rVV10 run on tellurantimony (Sb2Te3), [11-20]–[0001] shear strain: +2.4% finished: theoretical band gap = 0.00 eV [experiment: unstrained Sb2Te3 (tetradymite, R-3m): band gap 0.3 eV (298 K)]
AM05 run on NbAlO4 (#216) (remark: doubtful) finished: hole effective mass (harmonic mean over directions) = 2.345 m0
PET-OMAD-S (machine-learned potential) run on rhombohedral NbKO3 (#160) finished: V/N = 12.9 Å^3/atom [experiment: NbKO3 (P4mm): volume 12.98 Å³/atom (diffraction)]
PBE0 run on Al2In2Sc3N7 (#166) finished: compression modulus = 224 GPa
r²SCAN run on Zn2MgSSe2 (#119), ε_biax = +3% in the (100) plane, all other strains zero finished: mean nearest-neighbour distance = 2.470 Å, shortest center-to-vertex distance in the Se coordination polyhedron = 2.489 Å, longest Se bond length in the first coordination shell = 2.603 Å
HSE06 run on Sn2Sr3Li4N6 (#12) finished: highest phonon frequency at q = 0 for the cell used in the calculation = 720.2 cm^-1
r²SCAN run on NiTiGe (#62), biaxially strained by +1.5% in the (001) plane finished: V/N = 14.0 Å^3/atom
LDA run on Al3Sc2LaN6 (#156) finished: density of states within about 0.4 eV of the Fermi energy = 0.219 states/eV per atom
HSE06 run on InZnSr4 (#123), uniaxial strain ∥ [001]: -2.4% finished: V/N = 39.6 Å^3/atom
HSE06 run on BaTiS3 (R-3c) finished: formation energy = -1.80 eV per atom
HSE06 run on In2NSb (P3m1), on the lattice of In2NAs finished: density of states within about 0.4 eV of the Fermi energy = 0.184 states/eV per atom
PBEsol run on AuLaO (#129) finished: compression modulus = 84 GPa
LDA run on Li3Na5S4 (#6) finished: theoretical band gap = 2.45 eV
optPBE-vdW run on chalcopyrite SnZnAs2, biaxially strained by -0.5% in the (001) plane (remark: without LO-TO splitting) finished: top zone-centre optical mode = 224 cm^-1
r2SCAN+D3(BJ) run on 8H-ZnS (P63mc), -3.6% biaxial strain in the (10-10) plane, other dimensions held finished: theoretical band gap = 3.07 eV [experiment: unstrained ZnS (8H, P63mc): band gap 3.83 eV]
r2SCAN+D4 run on Ba6Te2S3Se (#5) (remark: doubtful) finished: electron band mass = 0.43 m0